Q: What does HSE06 with spin-orbit coupling give for chalcopyrite zinc tin diphosphide [#122]?
A: The excess of the least direct gap over the band gap with spin-orbit coupling in HSE06 is 0.00 eV and the valley splitting of the valence edge in HSE06 is 0.000 meV.

Task: estimate the r²SCAN result for AlBaBS<sub>4</sub> [#23].
Answer: formation energy -1.39 eV per atom

Task: estimate the r2SCAN+rVV10 result for LaSbPo [#11].
Answer: volume 32.5 Å³ per atom

Q: What does r2SCAN+rVV10 give for AuMnLiTe<sub>2</sub> [#156]?
A: The largest atomic moment is 4.32 μB, the magnetisation is 0.00 T and the lead of parallel spins over the best other order is -65 meV per magnetic atom.

Q: What does r2SCAN+U give for NbCoSr<sub>2</sub>O<sub>6</sub> [#225]?
A: The bulk modulus is 188 GPa.

Q: What does r²SCAN give for AgHg2AsCl2 [I-42d]?
A: The hole mass in the heaviest direction is 1.63 mₑ, the holes' distance to the next band at their edge is 0.56 eV, the electrons' least distance to the next band, among the states near their edge is 2.62 eV, the holes' least distance to the next band, among the states near their edge is 0.48 eV, the distance from the electrons' edge to the other spin's is 0.00 eV and the distance from the holes' edge to the other spin's is 0.00 eV.

Q: What does r2SCAN+rVV10 give for LiKTe [#129]?
A: The volume is 29.4 Å³ per atom.
Experimentally, LiKTe (P4/nmm) has a volume of 30.12 Å³/atom (diffraction).

Task: estimate the r²SCAN result for NaOH [P21].
Answer: electronic permittivity 2.29, lowest optical vibration at Γ 106 cm⁻¹, highest vibration at Γ, with the longitudinal shift 3681 cm⁻¹ and mean frequency of the polar vibrations 232 cm⁻¹

Task: estimate the PET-OMAD, Reuss's bound at 300 K (on a structure that the potential relaxed and DFT didn't) result for BiBaO<sub>2</sub>I [#63].
Answer: Reuss bulk modulus at 300 K by a learned potential 27 GPa

Q: What does r²SCAN give for TaS3 [P21/m]?
A: The least plasma energy over polarisations is 1.29 eV, the share of sunlight that a flat surface absorbs is 55 %, the plasmonic quality −ε1/ε2 at 633 nm is 0.00, the reflectance at 633 nm is 44 % and the transmittance of daylight through a film 10 nm thick is 58 %.

Q: What does isotropic Eliashberg theory in r2SCAN give for Ru<sub>3</sub>YB<sub>2</sub> [#191]?
A: The superconducting temperature by isotropic Eliashberg theory in r2SCAN is 3.4 K.
When it is measured, the superconducting temperature is 0.71 K (from the heat capacity, on a polycrystal).

Task: estimate the r2SCAN with independent particles and G0W0's gap, at 589 nm result for Sn<sub>2</sub>InF<sub>5</sub> [#2] (gap: G0W0, wavelength: 589, thickness: 500).
Answer: refractive index at 589 nm, if that lies below the direct gap 1.82 and birefringence at 589 nm, if that lies below the direct gap 0.101

Task: estimate the GGA-PBEsol result for C15 Pd<sub>2</sub>Sr.
Answer: density 8.48 g/cm³ and states at Fermi level 0.50 per eV per atom
When it is measured, the density is 8.474 g/cm³ (Cu2Mg type (C15)).

Q: What does G0W0@r2SCAN give for MgZrN2 [R-3m] (start: r²SCAN)?
A: The least direct gap by G0W0 from r2SCAN is 3.22 eV and the excess of the least direct gap over the band gap by G0W0 from r2SCAN is 1.08 eV.

Q: What does r²SCAN give for MnScB<sub>2</sub> [#62]?
A: The volume is 10.7 Å³ per atom.

Task: estimate the r²SCAN result for aluminum oxide iodide (AlOI) [#29].
Answer: density-of-states mass of the electrons 0.37 mₑ, electron mass in the lightest direction 0.32 mₑ, electron mass in the heaviest direction 0.42 mₑ, electrons' distance to the next band at their edge 2.13 eV, density-of-states mass of the holes 2.10 mₑ and hole mass in the lightest direction 0.49 mₑ

Q: What does TASK give for irarsite (IrAsS) [#198]?
A: The theoretical excess of the least direct gap over the band gap in TASK is 0.45 eV.

Q: What does HSE give for K2HfCl6 [P21/c]?
A: The theoretical least direct gap is 5.67 eV.

Task: estimate the r²SCAN result for SrPoO<sub>3</sub> [#62].
Answer: density-of-states mass of the electrons 0.42 mₑ, electron mass in the lightest direction 0.17 mₑ, electron mass in the heaviest direction 1.83 mₑ, electrons' distance to the next band at their edge 0.18 eV, density-of-states mass of the holes 0.14 mₑ and hole mass in the lightest direction 0.12 mₑ

Task: estimate the r2SCAN+rVV10, for the best-conducting or the mean polarisation result for InCaN [#129].
Answer: energy of the lowest plasmon for the best-conducting or the mean polarisation 11.26 eV

Task: estimate the r2SCAN+rVV10 result for LuBa<sub>2</sub>CsS<sub>4</sub> [#65].
Answer: lowest optical vibration 50 cm⁻¹ and top vibration frequency 275 cm⁻¹

Q: What does GGA-PBEsol give for PbCa<sub>2</sub>Cl<sub>6</sub> [#162] (window: 120 400)?
A: The strongest Raman line between 120 and 400 cm⁻¹ is 181 cm⁻¹, the scattering efficiency of the strongest Raman line between 120 and 400 cm⁻¹ is 148.5 10⁻⁹ per cm and steradian, the scattering efficiency of all the Raman lines between 120 and 400 cm⁻¹, longitudinal ones aside is 289.9 10⁻⁹ per cm and steradian, the share of the strongest Raman line between 120 and 400 cm⁻¹ in the spectrum's area is 51 % and the highest vibration at Γ, without the longitudinal shift is 237 cm⁻¹.

Q: What does r2SCAN+rVV10 give for Sn<sub>2</sub>InIBr<sub>4</sub> [#140]?
A: The volume is 32.7 Å³ per atom.

Task: estimate the r2SCAN+rVV10 result for BiLuCa<sub>2</sub>O<sub>6</sub> [#148].
Answer: net magnetic moment 0.00 μB per atom